Computed values

| Formula | Space group | Case | Method | Remark | Result | measured |
|---|---|---|---|---|---|---|
| La₃V₄O₁₂ | Pm, No. 6 | - | r2SCAN meta-GGA | - | V/N 11.8 A^3/atom | - |
| BaNdV₂O₆ | P4/mmm, No. 123 | - | r2SCAN meta-GGA | - | mass density 6.72 g/cm^3; E_hull (compound itself excluded from the hull) 25 meV/atom; D(E_F) 0.30 per eV per atom | - |
| NiInC | P3, No. 143 | - | r2SCAN meta-GGA | - | mass density 7.28 g/cm^3; E_hull (compound itself excluded from the hull) 93 meV/atom; cohesive energy E_c 4.94 eV atom⁻¹; D(E_F) 0.31 per eV per atom | - |
| AgSc2O2(PO4) | P2/m | - | r2SCAN+rVV10 | - | computed smallest valence-to-conduction band separation at the same k-point 1.21 eV | - |
| Li₂RhGeO₆ | Pnn2, No. 34 | - | r2SCAN meta-GGA | - | enthalpy of formation -1.42 eV atom⁻¹ | - |
| Mg2MnWN4 | P21 | - | r2SCAN meta-GGA | - | magnetic moment per atom 0.00 Bohr magnetons per atom | - |
| Ca₂NI | R3̄m, No. 166 | - | r2SCAN+rVV10 | - | enthalpy of formation -1.42 eV atom⁻¹ | - |
| In₂NbO₅ | Pbcn, No. 60 | - | r2SCAN meta-GGA | - | V/N 13.5 A^3/atom | - |
| TmFeRh₂ | Fm3̄m, No. 225 | - | r2SCAN meta-GGA | - | enthalpy of formation -0.54 eV atom⁻¹ | - |
| VSCl | P2₁/m, No. 11 | - | r2SCAN+rVV10 | the magnetic order is undecided | magnetic moment per atom 0.67 Bohr magnetons per atom | - |
| CuRuO₂ | P2₁/m, No. 11 | - | r2SCAN+U | - | enthalpy of formation -0.86 eV atom⁻¹ | - |
| SrCuCrF₆ | P1̄, No. 2 | - | r2SCAN+U | - | mass density 4.43 g/cm^3; E_hull (compound itself excluded from the hull) 52 meV/atom | - |
| Li₂O₂ | C2/m, No. 12 | - | r2SCAN meta-GGA | - | V/N 8.8 A^3/atom | Li2O2 (P63/mmc): volume = 8.47 Å³/atom (diffraction) |
| C14 NbMn₂ | - | - | r2SCAN meta-GGA | - | V/N 14.7 A^3/atom | - |
| Nb₃Fe₂Pd | Fd3̄m, No. 227 | - | r2SCAN meta-GGA | - | mass density 8.72 g/cm^3; E_hull (compound itself excluded from the hull) 234 meV/atom; cohesive energy E_c 5.36 eV atom⁻¹; D(E_F) 1.04 per eV per atom | - |
| CrHfNSe₂ | P2₁/m, No. 11 | - | r2SCAN+rVV10 | - | V/N 17.5 A^3/atom | - |
| β-CrPO₄ | - | - | r2SCAN+U | - | computed energy gap 2.76 eV | - |
| zincblende MnTe | - | - | r2SCAN meta-GGA | - | structural energy difference, rocksalt (RS) minus this structure 71 meV/atom | - |
| BePdW₂O₈ | P4₂/m, No. 84 | (114) facet | r2SCAN meta-GGA | - | surface energy γ 0.48 J m-2 | - |
| Fe₂AuAs | P2₁/m, No. 11 | - | r2SCAN+rVV10 | the magnetic order is undecided | maximum magnetic moment on an individual atom 2.94 μB; magnetic polarization J 1.08 T; Fermi-level spin polarization magnitude 24 % | - |
| LiFe₂Ga₄ | P4/mmm, No. 123 | - | r2SCAN meta-GGA | - | magnetic moment per atom 0.00 Bohr magnetons per atom | - |
| Li3CaCuTe3 | I-4m2 | - | HSE06 hybrid DFT | - | computed smallest valence-to-conduction band separation at the same k-point 2.47 eV | - |
| CrFeGe | P3̄m1, No. 164 | - | r2SCAN meta-GGA | - | computed energy gap 0.00 eV | - |
| Ti₅Fe₂GaC₅ | P4/mmm, No. 123 | - | DFT (PBEsol) | - | enthalpy of formation -0.69 eV atom⁻¹ | - |